We ran GGA-PBEsol on HfTiPd2Ge4 in No. 99 and found that its electronic DOS in a window of about ±0.2 eV centered on the Fermi energy is 0.569 states/eV per atom, its G_VRH is 69.40 GPa, its aggregate Young's modulus Y (VRH) is 177.8 GPa, its elastic constant C11 is 208.2 GPa, its elastic constant C12 is 118.1 GPa and its elastic constant C13 is 90.63 GPa.

When lead dioxide in No. 225 (at 1.5 GPa) is calculated with GGA-PBEsol, the average volume per atom is 13 Å³/atom. Measurements on PbO2 (P42/mnm) at ambient pressure find a volume of 13.88 Å³/atom (diffraction).

We ran N12 on Pb4SnS3Se2 in I4/mmm and found that its G_VRH is 29.40 GPa, its aggregate Young's modulus Y (VRH) is 74.11 GPa, its elastic constant C11 is 90.71 GPa, its elastic constant C12 is 51.48 GPa and its elastic constant C13 is 14.61 GPa.

We ran HISS on Cr7Ge in No. 200 (-1% biaxial strain in the (111) plane) and found that its calculated Eg is 0.0 eV.

We ran DFT-LDA on AgSn2InTe4 in P2/m and found that its electronic DOS in a window of about ±0.4 eV centered on the Fermi energy is 0.393 states/eV per atom.

When white tin (tin) (+2.4% uniaxial strain along [001], other dimensions held) is calculated with GFN1-xTB (tight binding), the energy difference ΔE with respect to the unstrained lattice is 11.04 meV atom⁻¹ and the uniaxial normal stress (compression negative) is 6.036 GPa.

We ran r2SCAN-L on Y2AgGe6 in Amm2 (on the lattice of Y2CuGe6) (remark: doubtful: the k-mesh, or the interpolation on it, may be too coarse) and found that its electronic DOS in a window of about ±0.2 eV centered on the Fermi energy is 0.254 states/eV per atom.

We ran HSE06+D3 on Ga5Al3Se7S in No. 156 (at 2 GPa) and found that its calculated Eg is 1.6 eV.

We ran BLYP on CaPb2Te3 in No. 71 (+0.5% uniaxial strain along [010]) and found that its calculated Eg is 1.2 eV.

When CsGeO in No. 139 is calculated with DFT-LDA (remark: doubtful: it includes the strain energy of another functional's geometry), the formation energy is -1.0 eV per atom.

When TiCo2NiSi5 in No. 156 (+1.6% uniaxial strain along [11-20], other dimensions held) is calculated with GGA-PBEsol, the reflectance (589 nm) is 49.68 %, the RI at 589 nm is 4.181, the extinction coefficient k at 589 nm is 2.529, the RI at 193 nm is 1.624 and the extinction coefficient k at 193 nm is 2.728.

When Y2Nb2CSi2 in C2/m (on the lattice of Y2Cr2CSi2) is calculated with optB88-vdW, the electronic DOS in a window of about ±0.2 eV centered on the Fermi energy is 0.710 states/eV per atom.

We ran v2-sregTM on MoWCo4Ni2 in No. 65 (+2.4% biaxial strain in the (010) plane, other dimensions held) and found that its electronic DOS in a window of about ±0.2 eV centered on the Fermi energy is 1.198 states/eV per atom.

We ran GGA-PBEsol on CrB-type manganese monoboride (+2% biaxial strain in the (001) plane) and found that its electronic DOS in a window of about ±0.2 eV centered on the Fermi energy is 0.579 states/eV per atom, its average vF is 2.821 10⁵ m/s, its spin polarization ratio near the Fermi energy is 17.24 %, its highest spin magnetic moment among all atomic sites is 1.671 Bohr magnetons, its energy difference ΔE with respect to the unstrained lattice is 10.18 meV atom⁻¹ and its mean in-plane stress σ∥ (positive = tensile) is 10.03 GPa.

When Hf2PtS4Te2 in P3m1 is calculated with HSE06+D3(BJ), the electronic DOS in a window of about ±0.2 eV centered on the Fermi energy is 0.092 states/eV per atom.

When MnSiAl2 in No. 139 is calculated with PBEsol+DMFT, the max. long-lived d moment (PM state) is 1.611 Bohr magnetons, the highest instantaneous on-site magnetic moment of the d electrons is 2.368 Bohr magnetons and the quasiparticle mass enhancement 1/Z is 3.181.

We ran MS-B86bl on Bi4SnSe4 in C2/m (remark: doubtful: it includes the strain energy of another functional's geometry) and found that its formation energy is -0.2 eV per atom.

We ran rev-vdW-DF2 on Fe3Pt in No. 10 and found that its electronic DOS in a window of about ±0.2 eV centered on the Fermi energy is 0.799 states/eV per atom, its average vF is 3.413 10⁵ m/s, its spin polarization ratio near the Fermi energy is -47.83 % and its highest spin magnetic moment among all atomic sites is 2.697 Bohr magnetons. In experiments on Fe3Pt (ordered fcc, Pm-3m), the ordered moment is 2.7 μB (for Fe).

When C4H3OsO4P in No. 9 is calculated with rev-vdW-DF2 (remark: doubtful: it includes the strain energy of another functional's geometry), the formation energy is -0.5 eV per atom.

We ran r²SCAN on Y2Ni3SnGe4 in No. 115 and found that its electronic DOS in a window of about ±0.2 eV centered on the Fermi energy is 0.300 states/eV per atom.

We ran MGGAC on Ba2LaRuO6 in No. 148 (+3% uniaxial strain along [0001]) and found that its net magnetization is 0.3 Bohr magnetons per atom.

We ran r²SCAN on FeCo2Ni in No. 139 and found that its calculated Eg is 0.0 eV.

When ScSF in Pmmn is calculated with vdW-DF (remark: doubtful), the harmonic mean of the directional hole effective masses is 0.619 mₑ.

When Cd2InSbO6 in No. 146 is calculated with optPBE-vdW, the elastic constant C13 is 89.39 GPa, the elastic constant C33 is 167.6 GPa, the elastic constant C44 is 56.91 GPa, the Hill-averaged Poisson ratio is 0.311, the aggregate compressional wave velocity VP is 5.557 km s⁻¹ and the speed of sound (shear waves, polycrystal) is 2.912 km s⁻¹.

When Cd2RhAl3 in No. 166 (at 10 GPa) is calculated with r2SCAN+SOC, the average volume per atom is 16 Å³/atom.

When In3AuAl3Ge2 in P-62m (+2.4% biaxial strain in the (10-10) plane, other dimensions held) is calculated with r²SCAN, the mean NN distance is 2.761 Å, the minimum distance from In to its nearest neighbors is 2.855 Å and the largest In–ligand distance in the first coordination shell is 3.748 Å.

We ran r2SCAN+D3(BJ) on C2H8N2 in No. 14 (at 4 GPa) and found that its average volume per atom is 6 Å³/atom. Experiment gives C2H8N2 (P21/c) at ambient pressure a volume of 7.19 Å³/atom (296 K, diffraction).

We ran DFT-LDA on a sheet of Nb2S2SeTe (remark: doubtful) and found that its WF is 5.9 eV.

We ran HSE on Ag7Cu in C2/m and found that its average volume per atom is 17 Å³/atom.

When CsTlZn2Sb2 in No. 164 is calculated with GGA-PBEsol, the frequency of the lowest Γ-point optical mode (negative values denote imaginary frequencies) is 38.69 1/cm.

We ran N12 on Ba2CuAgSb2 in No. 187 (+2% uniaxial strain along [11-20], other dimensions held) and found that its energy difference ΔE with respect to the unstrained lattice is 3.071 meV atom⁻¹ and its uniaxial normal stress (compression negative) is 1.765 GPa.

When ZrVO4 in No. 13 (spins ferromagnetic) is calculated with HSE, the highest spin magnetic moment among all atomic sites is 0.982 Bohr magnetons.